{"compound": "wurtzite indium nitride", "system": "(11-20) slab, d_slab = 5.4 Å", "method": "PBE+D3", "calculated E_g [eV]": 0.37, "lab value": "bulk InN (P63mc): band gap = 0.7 eV (photoluminescence)"}
{"compound": "Ba2GaVO6", "space_group": "Fm-3m, #225", "method": "DFT (PBEsol)", "calculated E_g [eV]": 1.49}
{"compound": "VSi2 (vanadium disilicide)", "system": "(0001) slab, roughly 10 Å in thickness, outermost V sites occupied by Ta", "method": "DFT (r2SCAN)", "remark": "doubtful", "calculated E_g [eV]": 0.00}
{"compound": "CdInAlO4", "space_group": "R3m", "system": "(11-20) surface, 5.0 Å film", "method": "hybrid DFT (HSE06)", "calculated E_g [eV]": 2.21}
{"compound": "ordered MoSe1.25S0.75", "space_group": "Cm, #8", "system": "freestanding sheet, 2 monolayers", "method": "DFT (r2SCAN)", "calculated E_g [eV]": 1.25}
{"compound": "rock-salt SrTe", "space_group": "Fm-3m", "system": "(110) surface, 9.4 Å film", "method": "PW91", "calculated E_g [eV]": 1.69, "lab value": "bulk SrTe (Fm-3m): smallest direct gap = 3.6 eV (optical spectroscopy)"}
{"compound": "PbSnS2", "space_group": "R-3m", "method": "MS2", "remark": "doubtful: so small a gap may close between the k-points", "calculated E_g [eV]": 0.02, "lab value": "PbSnS2 (Pnma): optical gap = 1.05 eV"}
{"compound": "Sr2HfSnO6", "space_group": "Pmna, #53", "method": "HSE06@PBE", "calculated E_g [eV]": 4.52}
{"compound": "CdInGaSe4", "space_group": "I-4", "method": "DFT (PBE)", "calculated E_g [eV]": 1.12}
{"compound": "Si2CGe", "space_group": "P3m1, #156", "system": "(11-20) slab, d_slab = 7.1 Å", "method": "DFT (PBE)", "calculated E_g [eV]": 0.37}
{"compound": "In6PNAs2Sb2", "space_group": "Cm", "method": "HSE06+D3(BJ)", "calculated E_g [eV]": 0.00}
{"compound": "Hf2Zr2Se3S5", "system": "sheet", "method": "hybrid DFT (HSE06)", "calculated E_g [eV]": 1.54}
{"compound": "HfSiO4", "space_group": "I41/amd", "method": "GLLB-SC", "calculated E_g [eV]": 8.61, "lab value": "HfSiO4 (amorphous): band gap = 6.0 eV"}
{"compound": "K2PdCl6 (potassium hexachloropalladate(IV))", "space_group": "Fm-3m, #225", "system": "(111) slab, d_slab = 11.5 Å", "method": "HSE06@PBE", "calculated E_g [eV]": 2.54}
{"compound": "Cd4TeS3", "space_group": "P-43m", "method": "GLLB-SC", "calculated E_g [eV]": 1.61}
{"compound": "CsPbI2Br perovskite", "space_group": "P4/mmm, #123", "method": "DFT (r2SCAN)", "calculated E_g [eV]": 1.74}
{"compound": "Ge3Sb2SeS2Te3", "space_group": "Cm, #8", "method": "hybrid DFT (HSE06)", "calculated E_g [eV]": 0.62}
{"compound": "wurtzite gallium arsenide", "space_group": "P63mc, #186", "system": "(10-10) slab, d_slab = 3.5 Å", "method": "HSE06@PBE", "calculated E_g [eV]": 2.47, "lab value": "bulk GaAs (phase not stated): band gap = 1.43 eV (E0 gap)"}
{"compound": "NbTaSi2", "space_group": "Amm2", "system": "(010) surface, 9.8 Å film", "method": "DFT (PBE)", "calculated E_g [eV]": 0.00}
{"compound": "Bi2Sb2S3Te3", "space_group": "Cm, #8", "system": "freestanding sheet, 2 monolayers", "method": "hybrid DFT (HSE06)", "calculated E_g [eV]": 0.79}
{"compound": "Bi3Sb3Se2STe6", "system": "sheet", "method": "DFT (PBE)", "calculated E_g [eV]": 0.85}
{"compound": "La3YN4", "space_group": "Pm-3m, #221", "method": "B3LYP", "calculated E_g [eV]": 1.19}
{"compound": "HfSSe", "space_group": "P3m1, #156", "system": "freestanding sheet, 2 monolayers", "method": "DFT (r2SCAN)", "calculated E_g [eV]": 0.95}
{"compound": "Hf4Se3S5", "space_group": "Cm", "system": "sheet, 3 layers", "method": "HSE06@PBE", "calculated E_g [eV]": 1.56}